r2SCAN+U+rVV10 run on MgVO3 [Cmcm, #63] finished: bulk elastic modulus = 122 GPa
r2SCAN+U run on BaEr2CoO5 [Immm, #71] (remark: 4f moments left out) finished: magnetization M = 0.00 μ_B/atom
DFT (r2SCAN) run on LiGaSi2O6 clinopyroxene [C2/c, #15] finished: shear modulus G = 70 GPa, elastic modulus = 178 GPa
DFT (r2SCAN) run on FeCo7 [Fm-3m] finished: enthalpy of formation = -0.01 eV/atom
DFT (r2SCAN) run on Mg2CoIr5B2 [P4/mbm, #127] finished: calculated density = 14.17 g/cm³, energy relative to competing phases = -35 meV atom⁻¹, E_coh per atom = 6.03 eV/atom, N(EF) = 0.35 per eV per atom
DD-RSH-CAM with spin-orbit coupling run on InAl2P3 [Imm2, #44] finished: offset of the lowest direct gap above the band gap calculated with DD-RSH-CAM = 0.12 eV
DFT (r2SCAN) run on Mn2AlGe [I4mm, #107] finished: largest local moment = 3.48 μB, μ_0M_s = 0.06 T, magnitude of the spin polarisation of the Fermi-level density of states = 39 %
PET-MAD corrected by r2SCAN, by classical dynamics at 300 K run on CaZrN2 [I41/amd], temperature: 1600 finished: linear thermal expansion coefficient at 300 K from molecular dynamics with a DFT-corrected potential = 8.7 10⁻⁶/K
r2SCAN+U+rVV10 run on KNdPdO3 [C2/m] finished: average volume per atom = 15.3 Å^3/atom [experimental value: volume = 15.45 Å³/atom (294 K, diffraction)]
DFT (r2SCAN) run on Ra3RuO6(11-3) [C2/m, #12] finished: surface energy = 0.51 J/m²
DFT (r2SCAN) run on Heusler Ni2MnGe [Fm-3m] finished: calculated density = 8.48 g/cm³, energy relative to competing phases = 24 meV atom⁻¹, E_coh per atom = 4.39 eV/atom, N(EF) = 0.52 per eV per atom
DFT (r2SCAN) run on ZnBeSn2N4 [I-4, #82] finished: shear modulus G = 83 GPa, elastic modulus = 213 GPa
DFT (r2SCAN) run on Co3ZnN [Pm-3m, #221] finished: largest local moment = 1.18 μB, μ_0M_s = 0.81 T, magnitude of the spin polarisation of the Fermi-level density of states = 35 %, energy of the lowest non-ferromagnetic order relative to the ferromagnetic state = 42 meV per magnetic atom
DFT (r2SCAN) run on CePd2Ge2 [I4/mmm, #139] finished: calculated band gap = 0.00 eV
DFT (r2SCAN) run on YScO2(O2) [Cm, #8] finished: calculated density = 4.67 g/cm³, energy relative to competing phases = 77 meV atom⁻¹, E_coh per atom = 6.39 eV/atom
DFT (r2SCAN) run on wurtzite-stannite Cu2CdGeS4 [Pmn21] finished: calculated density = 4.62 g/cm³, energy relative to competing phases = -4 meV atom⁻¹, E_coh per atom = 3.59 eV/atom [experimental value: density = 4.6 g/cm³ (orthorhombic, calculated from X-ray cell)]
DFT (r2SCAN) run on Sr3MgTa2O9(01-12) [P-3m1, #164] (remark: may be polar) finished: surface energy = 1.72 J/m²
LAK run on CaZn2P2 [P-3m1, #164] finished: calculated density = 3.95 g/cm³, energy relative to competing phases = -109 meV atom⁻¹
r2SCAN+U run on Magnéli phase V9O17 finished: average volume per atom = 10.0 Å^3/atom [experimental value: volume = 9.96 Å³/atom (diffraction)]
DFT (r2SCAN) run on Hg3ZnTe4 [I-42m, #121] finished: calculated density = 7.28 g/cm³, energy relative to competing phases = 5 meV atom⁻¹, E_coh per atom = 1.78 eV/atom, N(EF) = 0.00 per eV per atom
DFT (r2SCAN) run on NbB3 [C2/c, #15] finished: calculated band gap = 0.00 eV
r2SCAN+rVV10 run on MgZnTe2 [Pmn21] finished: bulk elastic modulus = 45 GPa
a photovoltaic cell's simulation (drift-diffusion, with HSE06's gap and AMSET on r2SCAN's bands) run on KGe3As3 [Pnma, #62] finished: power conversion efficiency under 450 nm laser illumination = 21.44 %, fill factor under 450 nm laser illumination = 79 %, Isc per watt of incident laser power at 450 nm = 363 mA/W, open-circuit photovoltage under laser excitation at 450 nm = 0.75 V
DFT (r2SCAN) run on CuVO3 [Im-3, #204] finished: shear modulus G = 111 GPa, elastic modulus = 288 GPa